{"compound": "GeSb2Te4", "system": "sheet", "method": "DFT-LDA", "conduction band minimum below the vacuum level [eV]": 4.3}
{"compound": "YAl₂N₃", "space_group": "Cmc2₁", "system": "+2% strain along [010], no Poisson relaxation", "method": "GLLB-SC", "calculated minimum direct band gap [eV]": 4.672}
{"compound": "AuC₆", "space_group": "P6/mmm", "method": "GFN1-xTB (tight binding)", "remark": "doubtful: it relaxed to a cell whose proportions differ from the given one's by over 8%; without LO-TO splitting", "highest-frequency Γ mode without LO–TO splitting [cm-1]": 1494}
{"compound": "R-Nb₂O₅", "system": "under uniaxial strain of +1% in the [100] direction", "method": "DFT (PBEsol)", "mean atomic volume [A^3/atom]": 14, "lab value": "unstrained Nb2O5 (C2/m): volume 14.64 Å³/atom (diffraction)"}
{"compound": "In₂Ga₆Te₃Se₅", "space_group": "P3m1", "method": "DFT-LDA", "remark": "doubtful: the gap is so narrow that the bands may be inverted", "directionally averaged hole effective mass (harmonic mean) [m₀]": 0.133}
{"compound": "Pb₂TiSnO₆", "space_group": "I4mm", "system": "+0.5% (001) biaxial strain", "method": "MACE-MPA-0 (machine-learned potential)", "mean atomic volume [A^3/atom]": 15}
{"compound": "SrPbAsI", "space_group": "Pmm2", "method": "PBE+D3(BJ)", "mean atomic volume [A^3/atom]": 45}
{"compound": "Al2NI", "space_group": "P-6m2", "method": "DFT-LDA", "mean atomic volume [A^3/atom]": 20}
{"compound": "Ga2TeSe", "system": "sheet, +1% biaxial strain in its plane", "method": "DFT (PBE)", "E_strain [meV atom⁻¹]": 1.291, "mean normal membrane stress (tension positive) [N/m]": 0.714}
{"compound": "WReS₄", "space_group": "P6̄m2", "method": "PBE+D3(BJ)", "mean atomic volume [A^3/atom]": 17}
{"compound": "LaNbO4", "space_group": "P-4m2", "method": "DFT (PBEsol)", "directionally averaged hole effective mass (harmonic mean) [m₀]": 7.240}
{"compound": "cubic CsPbBr₃", "system": "under uniaxial strain of +0.8% in the [111] direction", "method": "GLLB-SC", "directionally averaged hole effective mass (harmonic mean) [m₀]": 0.202, "lab value": "unstrained CsPbBr3 (Pnma): hole mass 0.26 m_e (angle-resolved photoelectron spectroscopy)"}